rhombohedral Cu$_{3}$AuO$_{2}$ [#166] by PET-OMat-S (machine-learned potential) (remark: doubtful: it relaxed to a cell whose proportions differ from the given one's by over 8%) → mean atomic volume 14 A^3/atom
rhombohedral BiSbSe$_{3}$ [#160], Ge$_\text{Sb}$, 1 out of 7 by PET-OMat-S+D3(BJ) (machine-learned potential) → substitutional energy 0.2 eV
hexagonal AlSrGe [#187] by GGA-PBEsol → density of electronic states g(E) within roughly 0.4 eV on either side of the Fermi level 0.405 states/eV per atom
monoclinic WGeSi [#8], Bi$_\text{Si}$ (next to 5 Ge and 5 W), 1 out of 12 by r²SCAN → substitutional energy 3.8 eV
L12 Au$_{3}$Pt [#221] by r²SCAN → theoretical density 19.29 g/cm3, average nearest-neighbor distance ⟨d$_{NN}$⟩ 2.881 Å, mean separation ⟨d⟩ between platinum and its 12 closest neighbors 2.881 Å, mean separation ⟨d⟩ between gold and its 12 closest neighbors 2.881 Å
(1 1 0)-oriented orthorhombic SnTiTe$_{4}$ surface [#74], 8.5 Å thick film by AM05 (remark: doubtful: it includes the strain energy of another functional's geometry) → surface formation energy 0.2 J/m^2
TiZrN2 [P4/mmm], (110) surface, 4.4 Å film by r²SCAN → average nearest-neighbor distance ⟨d$_{NN}$⟩ 2.115 Å, z$_{max}$ − z$_{min}$ of the slab's atomic positions 2.266 Å, shortest interatomic distance 2.067 Å
VGaC2 [R3m, No. 160] by GGA-PBEsol → θ$_{D}$^el 498.5 K
NbAsO5 [P4/nmm] by GGA-PBE → m$_{e}$* 0.50 m_e
(1 1 0)-oriented orthorhombic dicesium telluride surface [#62], 9.7 Å thick film by PET-OMAD-S (machine-learned potential) → surface formation energy 0.1 J/m^2
(0 0 1)-oriented cubic Al$_{12}$Nb surface [#204], 7.6 Å thick film by GGA-PBEsol → average nearest-neighbor distance ⟨d$_{NN}$⟩ 2.706 Å, z$_{max}$ − z$_{min}$ of the slab's atomic positions 6.396 Å, shortest interatomic distance 2.647 Å
cubic Laves phase Fe$_{2}$Lu by GGA-PBE → density of electronic states g(E) within roughly 0.4 eV on either side of the Fermi level 0.941 states/eV per atom, spin polarization around the Fermi energy -9.98 %, maximum site-projected spin moment 1.806 μB; vs experimental value: ordered moment = 1.7 μB (C15 cubic Laves, for Fe, neutron diffraction)